Calculated properties

compound, space group, case, functional, remark, result, measured
K2NiF4-type Sr2VO4, -, +0.75% biaxial strain in the (110) plane, r²SCAN, -, average volume per atom 13.3 A^3/atom, unstrained Sr2VO4 (I4/mmm): volume = 13.22 Å³/atom (diffraction)
RuNiAl2, P4/mmm, +3.6% uniaxial strain along [001], LDA, -, total DOS at the Fermi energy 0.349 states/eV per atom; average electron speed at the Fermi level 5.452 10⁵ m/s; strain energy per atom 12.26 meV per atom; applied uniaxial stress (σ > 0 for tension) 8.464 GPa, -
In3AlN4, Pm, +3% biaxial strain in the (001) plane, GFN1-xTB (tight binding), -, strain energy per atom 11.82 meV per atom; mean in-plane stress σ_∥ (positive = tensile) 3.858 GPa, -
β-Sn3N4, P63/m, -, GLLB-SC, -, calculated lowest direct bandgap 1.234 eV, "Sn3N4 (γ, spinel, Fd-3m): band gap = 1.55 eV"
Hf3V2N5, Immm, -, GGA-PBE, -, mean density of states in a window of roughly ±0.2 eV centred on E_F 0.487 states/eV per atom; spin polarisation in the vicinity of the Fermi level 32.39 %; highest spin magnetic moment among all atomic sites 1.274 μB, -
Y2BAlN4, Pmm2, -, PET-OMAD-S (machine-learned potential), without LO-TO splitting, ω_max(Γ) 932 cm^-1, -
Co2Ni2SiGe, P3m1, -, PET-OMat-S (machine-learned potential), -, average volume per atom 11.2 A^3/atom, -
ZrMo3N4, P-3m1, +3.38% shear strain between [1-100] and [0001], r²SCAN, -, average nearest-neighbor distance 2.158 Å; shortest Mo–X distance (X in the first shell) 2.143 Å; longest Mo–X distance (X = first-shell neighbor) 2.237 Å, -
WMoSSe3, Cm, -, GGA-PBE, -, directionally averaged hole effective mass (harmonic mean) 0.840 m_0, -
Ba2ZrTiO6, Fm-3m, -, PET-OMAD-S+D3(BJ) (machine-learned potential), -, average volume per atom 13.3 A^3/atom, -
CsK2Mn2F9, P-62c, -, r²SCAN, -, magnetization M 0.57 μB/atom, -
ScGaAl2N4, Pm, +1.5% uniaxial strain along [010], GGA-PBEsol, -, average volume per atom 11.6 A^3/atom, -
PtMoS4, P2/m, at 1 GPa, rev-vdW-DF2, -, mean density of states in a window of roughly ±0.2 eV centred on E_F 0.560 states/eV per atom, -
titanium monosilicide (TiSi), Cmmm, -3.6% uniaxial strain along [001], GGA-PBEsol, -, lowest Γ-point phonon frequency excluding acoustic modes (imaginary reported as negative) 153.0 cm^-1, -
PbTiS3, Pm-3m, at 1.5 GPa, GGA-PBEsol, -, mean density of states in a window of roughly ±0.2 eV centred on E_F 0.320 states/eV per atom, -
CoVS4, Cmmm, -, r²SCAN, -, mean density of states in a window of roughly ±0.2 eV centred on E_F 0.570 states/eV per atom, -
Ge3Si3N8, Pm, -0.75% uniaxial strain along [100], HSE06@PBE, -, calculated band gap E_g 4.86 eV, -
YAlN2, P3m1, -, GGA-PBEsol, -, effective mass of electrons 0.31 m_0, -
manganese monoselenide (MnSe), F-43m, spins ferromagnetic, GGA-PBE, -, mean density of states in a window of roughly ±0.4 eV centred on E_F 0.642 states/eV per atom; spin polarisation in the vicinity of the Fermi level -23.87 %; highest spin magnetic moment among all atomic sites 3.912 μB, -
Y2In3AlN6, Cm, -, revTPSS, -, directionally averaged hole effective mass (harmonic mean) 0.697 m_0, -
MnFePtPd, Pmmm, at 10 GPa, GGA-PBEsol, -, magnetization M 0.00 μB/atom, -
YCr2Ge, Ama2, -, GGA-PBE, -, highest spin magnetic moment among all atomic sites 1.810 μB, -
moly disulfide (MoS2), -, "two-dimensional (2D) nanosheet, +2% uniaxial strain along a shortest lattice vector", PET-OMAD-S (machine-learned potential), -, lowest Γ-point phonon frequency excluding acoustic modes (imaginary reported as negative) 258.6 cm^-1, -
Ga4Al3As7, Cm, +1.2% biaxial strain in the (100) plane, LDA, -, effective mass of electrons 0.06 m_0, -